In the lab, Ta (Im-3m) shows a plasma energy of 6.2 eV. Within PBE, bcc tantalum is found to have a density of states within about 0.2 eV of the Fermi level of 1.305 states/eV per atom, a mean Fermi velocity of 6.111 10⁵ m/s, a Drude plasma energy (mean over directions) of 9.081 eV and a resistivity times mean free path, ρλ (mean over directions) of 4.137 10⁻¹⁶ Ω m².

WRhCo2 in P4/mmm was studied in PBEsol, where its density of states within about 0.2 eV of the Fermi level equals 0.673 states/eV per atom, its mean Fermi velocity equals 2.887 10⁵ m/s, its spin polarisation near the Fermi level equals -7.13 % and its largest spin moment on one atom equals 0.344 μB.

Within r²SCAN, InTiAlP3 in P3m1 is found to have a density of states within about 0.2 eV of the Fermi level of 0.322 states/eV per atom, a spin polarisation near the Fermi level of 92.04 % and a largest spin moment on one atom of 0.777 μB.

Experimentally, V (Im-3m) has a plasma energy of 5.29 eV (from infrared Drude fit, optical). Within PBEsol, body-centered cubic vanadium is found to have a density of states within about 0.2 eV of the Fermi level of 1.708 states/eV per atom, a mean Fermi velocity of 4.102 10⁵ m/s, a Drude plasma energy (mean over directions) of 8.424 eV and a resistivity times mean free path, ρλ (mean over directions) of 3.374 10⁻¹⁶ Ω m².

NbAlC in P4/nmm, no. 129 was studied in LAK, where its density of states within about 0.2 eV of the Fermi level equals 0.429 states/eV per atom.

YRh$_{2}$Ge$_{2}$ in I4/mmm, no. 139 was studied in r²SCAN, where its density of states within about 0.2 eV of the Fermi level equals 0.452 states/eV per atom.

Pt$_{3}$Ir in P$\bar{6}$m2, no. 187 was studied in PBE, where its density of states within about 0.2 eV of the Fermi level equals 1.742 states/eV per atom and its mean Fermi velocity equals 3.127 10⁵ m/s.

TiGa2 in P6/mmm was studied in LDA, where its density of states within about 0.2 eV of the Fermi level equals 0.991 states/eV per atom, its mean Fermi velocity equals 2.466 10⁵ m/s and its largest spin moment on one atom equals 0.000 μB.

In experiments on TiNi2Al (phase not stated), the Young's modulus is 262.3 GPa (reaction phase in brazed joint, nanoindentation). Within PBEsol, TiNi2Al in Fm-3m is found to have a density of states within about 0.2 eV of the Fermi level of 0.855 states/eV per atom, a mean Fermi velocity of 2.885 10⁵ m/s, a shear modulus (Hill average) of 71.75 GPa, a Young's modulus (Hill average) of 190.0 GPa, an elastic constant C11 of 233.8 GPa and an elastic constant C12 of 152.9 GPa.

Zr$_{2}$NbCN$_{2}$ in I4mm, no. 107 was studied in PBE, where its density of states within about 0.2 eV of the Fermi level equals 0.318 states/eV per atom.

TaWN in P3m1, no. 156 was studied in r²SCAN, where its density of states within about 0.2 eV of the Fermi level equals 0.573 states/eV per atom, its mean Fermi velocity equals 6.297 10⁵ m/s, its shear modulus (Hill average) equals 76.24 GPa, its Young's modulus (Hill average) equals 211.8 GPa, its elastic constant C11 equals 431.4 GPa and its elastic constant C12 equals 207.6 GPa.

Within MS2, hexagonal hafnium diboride is found to have a density of states within about 0.2 eV of the Fermi level of 0.100 states/eV per atom.

Within r²SCAN, nickeline (NiAs) in P63/mmc is found to have a density of states within about 0.2 eV of the Fermi level of 0.471 states/eV per atom, a mean Fermi velocity of 6.352 10⁵ m/s, a Drude plasma energy (mean over directions) of 6.694 eV, a Drude plasma energy (in the basal plane) of 6.576 eV, a Drude plasma energy (along c) of 6.924 eV and a resistivity times mean free path, ρλ (mean over directions) of 8.473 10⁻¹⁶ Ω m².

Within PBE, ZrTaSi$_{2}$ in R$\bar{3}$m, no. 166 is found to have a density of states within about 0.2 eV of the Fermi level of 0.579 states/eV per atom and a mean Fermi velocity of 4.333 10⁵ m/s.

Within AM05, cadmium selenide in Fm$\bar{3}$m, no. 225 is found to have a density of states within about 0.2 eV of the Fermi level of 0.339 states/eV per atom and a mean Fermi velocity of 3.902 10⁵ m/s.

Within r²SCAN, sederholmite (nickel selenide) is found to have a density of states within about 0.2 eV of the Fermi level of 0.628 states/eV per atom, a mean Fermi velocity of 4.051 10⁵ m/s, a shear modulus (Hill average) of 25.83 GPa, a Young's modulus (Hill average) of 72.52 GPa, an elastic constant C11 of 173.1 GPa and an elastic constant C12 of 124.0 GPa.

rocksalt hafnium carbide in Fm$\bar{3}$m, no. 225 (strained +1.5% in shear between [001] and [110]) was studied in PW91, where its density of states within about 0.2 eV of the Fermi level equals 0.142 states/eV per atom.

Within revPBE, ZrTaCN in P3m1, no. 156 is found to have a density of states within about 0.2 eV of the Fermi level of 0.220 states/eV per atom and a mean Fermi velocity of 4.895 10⁵ m/s.

Within WC, MoGe in P-6m2 is found to have a density of states within about 0.2 eV of the Fermi level of 0.377 states/eV per atom and a mean Fermi velocity of 4.203 10⁵ m/s.

In the lab, unstrained Pd (Fm-3m) shows a plasma energy of 5.5 eV, a plasma energy of 5.46 eV (Drude fit by eye to infrared optical constants) and a plasma energy of 6.5 eV (crystalline, Drude fit). Pd in Fm-3m (+2.25% biaxial strain in the (001) plane, other dimensions held) was studied in LDA, where its density of states within about 0.2 eV of the Fermi level equals 2.240 states/eV per atom, its mean Fermi velocity equals 2.823 10⁵ m/s, its Drude plasma energy (mean over directions) equals 7.167 eV, its Drude plasma energy (in the basal plane) equals 7.157 eV, its Drude plasma energy (along c) equals 7.185 eV and its resistivity times mean free path, ρλ (mean over directions) equals 4.145 10⁻¹⁶ Ω m².

Within r²SCAN, fluorite-type PtGa$_{2}$ is found to have a density of states within about 0.2 eV of the Fermi level of 0.352 states/eV per atom, a mean Fermi velocity of 11.40 10⁵ m/s, a Drude plasma energy (mean over directions) of 8.468 eV and a resistivity times mean free path, ρλ (mean over directions) of 8.133 10⁻¹⁶ Ω m².

Within PBEsol, VWSi$_{4}$ in Cmmm, no. 65 (in the TaWSi$_{4}$ lattice) is found to have a density of states within about 0.2 eV of the Fermi level of 0.346 states/eV per atom, a Drude plasma energy (mean over directions) of 3.644 eV and a resistivity times mean free path, ρλ (mean over directions) of 17.35 10⁻¹⁶ Ω m².

In the lab, Zn (P63/mmc) shows a plasma energy of 10.01 eV and a plasma energy of 10 eV. Within PBEsol, hcp zinc in P6$_{3}$/mmc, no. 194 is found to have a density of states within about 0.2 eV of the Fermi level of 0.186 states/eV per atom, a Drude plasma energy (mean over directions) of 9.055 eV, a Drude plasma energy (in the basal plane) of 8.506 eV, a Drude plasma energy (along c) of 10.06 eV, a resistivity times mean free path, ρλ (mean over directions) of 9.537 10⁻¹⁶ Ω m² and a resistivity times mean free path, ρλ (in the basal plane) of 10.32 10⁻¹⁶ Ω m².

Au$_{2}$AgSn in P$\bar{6}$m2, no. 187 was studied in MS2, where its density of states within about 0.2 eV of the Fermi level equals 0.501 states/eV per atom and its mean Fermi velocity equals 7.851 10⁵ m/s.